{"formula": "CrCoPt2", "sg": "P4/mmm", "experiment": "volume 13.66 Å³/atom (diffraction)", "xc": "PET-OMat-S (machine-learned potential)", "atomic volume [Å³/atom]": 13.7}
{"formula": "magnesium monoxide", "experiment": "volume 9.34 Å³/atom (diffraction)", "xc": "r2SCAN-L", "atomic volume [Å³/atom]": 9.2}